{"formula": "Be2SSe", "sg": "I-42d", "case": "at 8 GPa", "xc": "PBEsol", "atomic volume [A^3/atom]": 14}
{"formula": "BaCuInSn2", "sg": "Imm2", "xc": "optB88-vdW", "atomic volume [A^3/atom]": 27}
{"formula": "InGaPBi", "sg": "Cc", "xc": "r2SCAN", "atomic volume [A^3/atom]": 28}
{"formula": "SnGeO₄", "sg": "Pmmm", "xc": "HSE06", "atomic volume [A^3/atom]": 11}
{"formula": "ZnSc₂O₄", "sg": "R3m", "case": "at p = 12 GPa", "xc": "AM05", "atomic volume [A^3/atom]": 11}
{"formula": "Ag₂PdNiO₄", "sg": "P2/m", "case": "+2% (001) biaxial strain", "xc": "BEEF-vdW", "atomic volume [A^3/atom]": 14}
{"formula": "Sn2GeSi9", "sg": "P3m1", "xc": "r2SCAN", "atomic volume [A^3/atom]": 23}
{"formula": "Al₂In₃As₅", "sg": "R3m", "case": "uniaxial strain ε = +1.5% along [0001]", "xc": "r2SCAN50", "atomic volume [A^3/atom]": 26}
{"formula": "SnSi₂Ge₃", "sg": "Cm", "case": "+2% (001) biaxial strain", "xc": "PBEsol", "atomic volume [A^3/atom]": 24}
{"formula": "PbTe", "sg": "P6₃/mmc", "case": "uniaxial strain ε = +0.8% along [112̄0]", "xc": "LDA", "atomic volume [A^3/atom]": 33, "expt.": "unstrained PbTe (Fm-3m): volume = 29.18 Å³/atom (diffraction)"}
{"formula": "Ag₂Sr₂PSb", "sg": "Amm2", "xc": "HSE06", "atomic volume [A^3/atom]": 26}
{"formula": "Al4P3N", "sg": "P-43m", "xc": "GFN1-xTB (tight binding)", "atomic volume [A^3/atom]": 19}
{"formula": "PtPdCoNi3", "sg": "R3m", "xc": "EAM (force field)", "atomic volume [A^3/atom]": 12}
{"formula": "BeCdGeS4", "sg": "I-4", "xc": "HSE06", "atomic volume [A^3/atom]": 21}
{"formula": "Al₃MgBa", "sg": "I4̄m2", "xc": "AM05", "atomic volume [A^3/atom]": 24}
{"formula": "antifluorite Li₂O", "case": "-3% (110) biaxial strain", "xc": "r2SCAN", "atomic volume [A^3/atom]": 8, "expt.": "unstrained Li2O (Fm-3m): volume = 8.19 Å³/atom (diffraction)"}
{"formula": "Sc2IrCu", "sg": "Fm-3m", "case": "+1.6% biaxial strain in the (110) plane", "xc": "HSE06", "atomic volume [A^3/atom]": 17}
{"formula": "CuRh₂Zr", "sg": "Fm3̄m", "xc": "r2SCAN-L", "atomic volume [A^3/atom]": 15}
{"formula": "BiIn₂SbS₆", "sg": "Pmn2₁", "xc": "r2SCAN", "atomic volume [A^3/atom]": 25}
{"formula": "CuSr₂O₄", "sg": "I4/mmm", "case": "at p = 4 GPa", "xc": "SCAN+rVV10", "atomic volume [A^3/atom]": 13}
{"formula": "Au2CrO2", "sg": "P-3m1", "case": "-0.5% biaxial strain in the (0001) plane", "xc": "r2SCAN+rVV10", "atomic volume [A^3/atom]": 13}
{"formula": "CsHS", "sg": "R3m", "xc": "SevenNet-0 (machine-learned potential)", "remark": "doubtful: it relaxed to a cell whose proportions differ from the given one's by over 8%", "atomic volume [A^3/atom]": 31}
{"formula": "GaInAu₂O₄", "sg": "Pmma", "xc": "r2SCAN", "atomic volume [A^3/atom]": 13}
{"formula": "hexagonal close-packed Ru", "case": "uniaxial strain ε = -3% along [112̄0]", "xc": "PBEsol", "atomic volume [A^3/atom]": 13, "expt.": "unstrained Ru (P63/mmc): volume = 13.57 Å³/atom (diffraction)"}
{"formula": "Na4RaP2", "sg": "R-3m", "xc": "PBEsol", "atomic volume [A^3/atom]": 26}
{"formula": "W2MoPt", "sg": "P4/mmm", "xc": "PBEsol", "atomic volume [A^3/atom]": 15}
{"formula": "CsNaHgSe2", "sg": "I-4m2", "xc": "LAK", "atomic volume [A^3/atom]": 32}
{"formula": "Cu₂MgSiS₄", "sg": "I4̄2m", "case": "+1.5% (001) biaxial strain", "xc": "r2SCAN", "atomic volume [A^3/atom]": 19, "expt.": "unstrained Cu2MgSiS4 (Pmn21): volume = 18.83 Å³/atom (293 K, diffraction)"}
{"formula": "ZnAs₂", "sg": "I4₁22", "xc": "r2SCAN", "atomic volume [A^3/atom]": 21, "expt.": "ZnAs2 (P21/c): volume = 23.29 Å³/atom (diffraction)"}
{"formula": "InSnRbBr₄Cl₂", "sg": "C2", "case": "-1.6% (001) biaxial strain", "xc": "LDA", "atomic volume [A^3/atom]": 34}
{"formula": "SrMg2N2", "sg": "P-3m1", "case": "+1% biaxial strain in the (0001) plane", "xc": "r2SCAN0", "atomic volume [A^3/atom]": 14}
{"formula": "Ga₃PtMg₃Ge₂", "sg": "P6̄2m", "xc": "PET-OMAD-S (machine-learned potential)", "atomic volume [A^3/atom]": 18}